## Rh2Ni2Mg3In in Fmmm, +3% biaxial strain in the (100) plane
DFT (PBEsol) results
volume per atom: 14.9 Å³ per atom

## Ge2SSe2Sn2Te in Pm, monoclinic
HSE06 hybrid DFT results
calculated E_g: 0.81 eV

## AgGaSnSe4 in I-4
HSE06 hybrid DFT results
calculated E_g: 1.86 eV
experiment: AgGaSnSe4 (tetragonal): band gap 1.7 eV

## ordered CdS0.2Se0.8 in R3m, rhombohedral
HSE06 hybrid DFT results
calculated direct gap E_g,dir: 1.521 eV
hole conductivity effective mass (directional harmonic mean): 0.301 mₑ

## Nb5Mo in Cmmm
r2SCAN meta-GGA results
unit cell dimension a: 4.677 Å
cell length b: 13.79 Å
unit cell dimension c: 3.268 Å
mass density: 8.831 g cm⁻³
nearest-neighbor distance averaged over all atoms: 2.795 Å
shortest Mo nearest-neighbour distance: 2.760 Å

## Ba2La2O2Se3 in C2/m, monoclinic
r2SCAN+D3(BJ)-ATM results
average high-frequency dielectric constant: 4.976
static refractive index n(0) averaged over directions: 2.231

## Br6LiRb2Rh in P-3m1, trigonal
DFT (PBEsol) results
second-order elastic constant C33: 22.80 GPa
second-order elastic constant C44: 1.62 GPa
Poisson's ratio ν_H in the Hill approximation: 0.318
isotropic aggregate V_P: 2.060 km s⁻¹
polycrystalline shear wave velocity: 1.063 km s⁻¹
Debye temperature from elastic constants: 115.0 K

## Al6SnZr in Amm2, orthorhombic
DFT (PBEsol) results
lowest zone-centre optic mode frequency (negative when imaginary): 43.33 cm^-1

## Cr5W3 in P4/mmm, tetragonal, lattice parameters set to V3Cr5 values
DFT (PBEsol) results
remark: without LO-TO splitting
top zone-centre optical mode: 371 cm^-1

## elpasolite cesium silver bismuth chloride, (001) biaxial strain, ε = -2.4%
DFT-LDA results
calculated E_g: 1.20 eV
experiment: unstrained Cs2AgBiCl6 (Fm-3m): optical gap 2.61 eV (UV-vis absorption)

## MgCd4SSe4 in R3m
DFT (PBEsol) results
remark: doubtful
average high-frequency dielectric constant: 6.890
static refractive index n(0) averaged over directions: 2.625

## hcp iridium in P6_3/mmc, hexagonal
r2SCAN+SOC results
DOS within ~0.2 eV of E_F: 1.137 states/eV per atom
avg. Fermi velocity v_F: 5.034 10⁵ m/s